r²SCAN predicts that La3Tl [Pm-3m] has a V/N of 32.7 Å³/atom. When La3Tl (Pm-3m) is measured, the volume is 33.75 Å³/atom (diffraction).